DFT results

FeZnPb$_2$O$_6$ [#146], -1.5% strain applied along the [0001] axis / PET-OMat-S (machine-learned potential) / mean atomic volume 12.9 A^3/atom
RuCuAl$_3$ [#107] / SevenNet-0 (machine-learned potential) / mean atomic volume 14.0 A^3/atom
RuCo2Ni [Cm], +3% biaxial strain in the (010) plane / PET-OMat-S (machine-learned potential) / mean atomic volume 12.1 A^3/atom
SrTa$_4$O$_{11}$ [#182], at 8 gigapascals / r2SCAN / mean atomic volume 12.7 A^3/atom [experiment: SrTa4O11 (P6322) at ambient pressure: volume = 13.05 Å³/atom (295 K, diffraction)]